Calculated properties

With DFT-PBE, we obtain for the (100) surface of VReSi4 in C2/m (3.9 Å film) an electronic density of states near the Fermi level (within about 0.2 eV) of 1.394 states/eV per atom.
Calculations on beta-Co with DFT-PBE yield an electronic density of states near the Fermi level (within about 0.2 eV) of 1.121 states/eV per atom, a mean magnitude of the group velocity on the Fermi surface of 3.841 10⁵ m/s, a spin polarization ratio near the Fermi energy of -73.42 % and a largest local spin magnetic moment μ_spin of 1.692 Bohr magnetons. In experiments on Co (cubic close-packed (fcc), nanocrystalline, Fm-3m), the ordered moment is 1.8 μB (film, 21.6 nm, for Co, 300 K, SQUID magnetometry).